First-principles data

[SevenNet-0 (machine-learned potential)] Ni2RhCo [Fm-3m]: lowest optical phonon at the zone centre (negative if imaginary) = 154.5 cm⁻¹
[GGA-PBE] Ca3ZnF8 [Cmmm]: density = 3.551 g/cm³, mean distance to the nearest neighbour = 2.285 Å, lattice constant a = 7.587 Å, lattice constant b = 10.81 Å, lattice constant c = 3.849 Å, mean distance from the Zn site to its 8 nearest neighbours = 2.268 Å
[r²SCAN] ordered HgSe0.5Te0.5 [P3m1]: energy relative to the P-4m2 structure = 9.14 meV/atom
[vdW-DF-cx] Si3C2Ge [I-4m2], -1.5% biaxial strain in the (001) plane: density of states within about 0.2 eV of the Fermi level = 0.202 states/eV per atom
[LDA] InGaN2 [P3m1]: elastic constant C33 = 331.6 GPa, elastic constant C44 = 60.35 GPa
[PET-MAD-S 1.6 (machine-learned potential)] YAlN2 [R-3m]: formation energy = -1.51 eV/atom
[LDA] GeSSe [P1]: mean electron effective mass = 0.44 m_e
[MACE-MPA-0 (machine-learned potential)] CrMoN2 [P-3m1], P-3m1 ordering, 62% unlike pairs: bulk modulus = 376 GPa
[LDA] GaBC [P-6m2] (remark: doubtful: it relaxed to a cell whose proportions differ from the given one's by over 8%): volume = 10.1 Å³/atom
[PET-OMat-S (machine-learned potential)] AlBN2 [R3m]: volume = 8.3 Å³/atom
[MEAM (force field)] MnNi [P-6m2] (remark: not the ground state): lowest optical phonon at the zone centre (negative if imaginary) = 136.3 cm⁻¹
[GGA-PBEsol] ordered Ge0.25Si0.75C [R3m] (remark: doubtful: the k-mesh, or the interpolation on it, may be too coarse): density of states within about 0.2 eV of the Fermi level = 0.097 states/eV per atom
[LDA] TaCrN2 [P4/mmm]: density of states within about 0.2 eV of the Fermi level = 0.470 states/eV per atom, spin polarisation near the Fermi level = 3.06 %, largest spin moment on one atom = 2.247 μB
[PBE+U] MgMnPtO4 [Imma]: formation energy = -1.94 eV/atom
[r²SCAN] SiGe5 [I-4m2]: density = 4.856 g/cm³, mean distance to the nearest neighbour = 2.431 Å, lattice constant a = 3.981 Å, lattice constant c = 16.89 Å, mean distance from the Si site to its 4 nearest neighbours = 2.413 Å
[rSCAN] cubic perovskite strontium manganese trioxide, at 4.5 GPa: density of states within about 0.2 eV of the Fermi level = 0.123 states/eV per atom, spin polarisation near the Fermi level = -39.86 %, largest spin moment on one atom = 2.708 μB; vs observed: SrMnO3 (Pm-3m) at ambient pressure: ordered moment = 2.6 μB (for Mn, 77 K, neutron diffraction)